Calculated properties

Measurements on SiO2 (P41212) find a volume of 14.36 Å³/atom (301 K, diffraction).
Q: What does PBE+D3 give for α-cristobalite silicon dioxide in #92?
A: The cell volume per atom is 12.9 Å^3/atom.

Experimentally, Si (Ia-3) has a volume of 18.26 Å³/atom (diffraction).
Q: What does Tersoff (force field) give for silicon-III?
A: The cell volume per atom is 18.3 Å^3/atom.

Task: estimate the r2SCAN+SOC result for As2Ga7P2Sb3 in #1.
Answer: cell volume per atom 24.3 Å^3/atom

Task: estimate the PET-MAD-S 1.6+D3(BJ) (machine-learned potential) result for Cd2Te3Zn in #156.
Answer: cell volume per atom 32.3 Å^3/atom